Simulation summary

1. GeSi7 (space group P-4m2), -3% uniaxial strain along [001]: PET-OMAD-S (machine-learned potential) energy relative to the unstrained structure 5.053 meV atom⁻¹, uniaxial stress (+ tensile, − compressive) -2.514 GPa
2. ditantalum pentoxide (space group Cmmm, #65), initially P2/m: DFT (r2SCAN) mean atomic volume 13.8 Å³ per atom [expt.: Ta2O5 (Pmmm): volume = 12.73 Å³/atom (diffraction)]
3. vanadium digermanide (space group I4/mmm, #139), sheared by +1.8% between the [001] and [110] axes: hybrid DFT (HSE06) DOS near E$_{F}$ (about ±0.2 eV) 0.327 states/eV per atom, Fermi velocity averaged over the Fermi surface 6.344 10⁵ m/s, energy relative to the unstrained structure 2.277 meV atom⁻¹, shear stress component 2.884 GPa
4. SrCa$_{5}$Te$_{6}$ (space group C2/m, #12): optB86b-vdW mean atomic volume 32.5 Å³ per atom
5. SnPb5SiC (space group I-4): DFT-PBEsol mean atomic volume 30.7 Å³ per atom
6. Ba$_{5}$N$_{2}$S$_{2}$ (space group C2/m, #12): hybrid DFT (HSE06) directionally averaged hole effective mass (harmonic mean) 2.103 m_e, arithmetic mean of the Voigt and Reuss shear moduli 15.15 GPa, Young's modulus (Voigt–Reuss–Hill average) 40.36 GPa, maximum phonon frequency at Γ (simulation cell) 352.4 cm⁻¹, ν (Hill average) 0.332, longitudinal acoustic velocity (polycrystalline average) 3.537 km s⁻¹
7. In6P5Sb (space group P3m1): MS-B86bl mean atomic volume 27.6 Å³ per atom
8. CuPS$_{4}$ (space group P$\bar{1}$, #2): HISS theoretical band gap 2.04 eV
9. Pt$_{2}$RhZn (space group Pmm2, #25): DFT-PBEsol (remark: without LO-TO splitting) highest optical phonon frequency at Γ 212 cm⁻¹
10. ZrTiFeAl$_{3}$ (space group R3m, #160): DFT (r2SCAN) (remark: doubtful) DOS near E$_{F}$ (about ±0.4 eV) 0.724 states/eV per atom, spin polarisation of the electronic states near the Fermi level 9.47 %, maximum phonon frequency at Γ (simulation cell) 509.0 cm⁻¹, highest spin magnetic moment among all atomic sites 2.539 μ_B, formation energy referenced to the R$\bar{3}$m phases of Zr$_{2}$FeAl$_{3}$ and Ti$_{2}$FeAl$_{3}$ 7.712 meV atom⁻¹
11. KTl2InBr4 (space group P2/m), -2.4% biaxial strain in the (100) plane, other dimensions held: DFT-PBEsol lowest optical-branch frequency at the BZ center (negative for an imaginary mode) 13.82 cm⁻¹, average high-frequency dielectric constant 5.224, long-wavelength index of refraction (isotropic average) 2.286
12. MgZrIrIn (space group F$\bar{4}$3m, #216), uniaxial strain ∥ [110]: +3%, transverse dimensions constant: DFT (r2SCAN) (remark: without LO-TO splitting) highest optical phonon frequency at Γ 293 cm⁻¹